SOGGA gives Au4Si (gold silicide) (I-42m, no. 121) (remark: doubtful: it includes the strain energy of another functional's geometry) an enthalpy of formation of -0.04 eV per atom.

PET-OMat-S (machine-learned potential) predicts that Ga2BP3 (P3m1, no. 156) (remark: without LO-TO splitting) has a highest optical phonon frequency at Γ of 710 cm⁻¹.

PBEsol gives MoReSi (molybdenum rhenium silicide) (P-62m, no. 189) a volume of 13.9 Å³ per atom.

PBEsol predicts that RbVOBr2Cl2 (C2, no. 5) has a Voigt–Reuss–Hill shear modulus of 3.93 GPa, a polycrystalline Young's modulus (Hill) of 9.88 GPa, a highest Gamma-point phonon wavenumber of the calculated cell of 1025 cm⁻¹, an alloy formation enthalpy from the C2 parent compounds RbVOBr4 and RbVOCl4 of 3.544 meV atom⁻¹, a Poisson's ratio from the Hill-averaged bulk and shear moduli of 0.257 and a polycrystalline P-wave velocity of 1.908 km/s.

PBEsol predicts that LuPt3B (lutetium platinum boride) (P4mm, no. 99) has a C33 of 262.5 GPa, a C44 of 38.29 GPa, a Drude ħω_p (rms average over x, y and z) of 4.458 eV, a free-carrier plasma energy in the ab plane of 4.359 eV, a bare c-axis plasma frequency ωp,c of 4.651 eV and an orientationally averaged ρλ figure of merit of 21.08 10⁻¹⁶ Ω m².

LDA gives Y2LuCrO (P4/mmm) (at 15 GPa) a theoretical band gap of 0.00 eV.

PET-OMat-S+D3(BJ) (machine-learned potential) gives ordered chalcopyrite zinc tin diphosphide (under biaxial strain of +1.6% in the (100) plane) an orientation-averaged phonon thermal conductivity at 300 K of 37.22 W/(m·K), a lattice contribution to the thermal conductivity normal to the c axis at 300 K of 36.91 W/(m·K), a lattice thermal conductivity parallel to c (300 K) of 37.85 W/(m·K) and a mean phonon thermal conductivity κph at 300 K, excluding phonon-isotope scattering of 42.81 W/(m·K). In experiments on unstrained ZnSnP2 (I-42d), the thermal conductivity is 4.2 W/(m K) (polycrystal, 300 K, flash thermal diffusivity).

r2SCAN predicts that Cu3AgIn (Cm) has a lowest q = 0 optical phonon frequency ν_opt (minus sign if imaginary) of 91.67 cm⁻¹.

r2SCAN gives ordered Sc0.5Ga0.5N (P2/m, no. 10) (under biaxial strain of +1.2% in the (100) plane) a lowest q = 0 optical phonon frequency ν_opt (minus sign if imaginary) of -56.76 cm⁻¹.

HSE06 predicts that HfRhCuZn (I-4m2) has a lowest q = 0 optical phonon frequency ν_opt (minus sign if imaginary) of 110.7 cm⁻¹.

BEEF-vdW gives SrIn2Se4 (I422) a direction-averaged hole mass mh (harmonic mean) of 0.794 m_e, a Voigt–Reuss–Hill shear modulus of 13.85 GPa, a polycrystalline Young's modulus (Hill) of 35.13 GPa, a C11 of 35.40 GPa and a C12 of 19.48 GPa.

PET-OMat-S (machine-learned potential) predicts that Sc2HfN (scandium hafnium nitride) (Immm, no. 71) (+2.4% (001) biaxial strain, out-of-plane dimension fixed) has a ΔE vs. the undeformed cell of 18.20 meV atom⁻¹ and a mean biaxial stress (tension positive) of 6.391 GPa.

EV93 gives Al6N5P (P31m) a theoretical lowest direct bandgap of 3.583 eV.

HSE12 gives strontium pernitride (SrN2) (I4/mmm, no. 139) a volume of 15.1 Å³ per atom.

LDA (VWN) predicts that TiZrTaSe6 (titanium zirconium tantalum selenide) (P3m1, no. 156) (under biaxial strain of +1.5% in the (0001) plane) has a theoretical band gap of 0.00 eV.

r2SCAN gives Zr2As (I4/mmm) (remark: without LO-TO splitting) a highest optical phonon frequency at Γ of 280 cm⁻¹.

r2SCAN predicts that hexagonal close-packed platinum has a density of 21.02 g/cm^3, a mean nearest-neighbour (NN) spacing of 2.733 Å, a lattice parameter along the a axis of 2.733 Å, a c-axis lattice parameter of 4.763 Å and an average nearest-neighbor distance at the 12-coordinate Pt site of 2.795 Å. Experiment gives Pt (native platinum, Fm-3m) a density of 21.45 g/cm³.

PET-OMat-S (machine-learned potential) predicts that Na2TlPSe4 (I-42m, no. 121) (at a pressure of 6 GPa) (remark: without LO-TO splitting) has a highest optical phonon frequency at Γ of 423 cm⁻¹.

LDA gives Cr2AlGaS6 (Cm) a total magnetic moment per atom of 0.60 μB per atom.

TPSS gives Ba2ZrTaO6 (barium zirconium tantalum oxide) (Fm-3m, no. 225) an electronic DOS in a window of about ±0.2 eV centered on the Fermi energy of 0.197 states/eV per atom.

PBEsol gives ordered W0.5Mo0.5O3 (R3m, no. 160) (at a pressure of 2 GPa) a theoretical lowest direct bandgap of 1.791 eV.

HISS gives HgIn4Sb4Se (R3m, no. 160) a theoretical band gap of 0.45 eV.

rVV10 gives PdSe2Cl6 (P-1, no. 2) (at a pressure of 4 GPa) a lowest q = 0 optical phonon frequency ν_opt (minus sign if imaginary) of 46.98 cm⁻¹.

HISS gives CaZn2P (Cm) a volume of 20.6 Å³ per atom.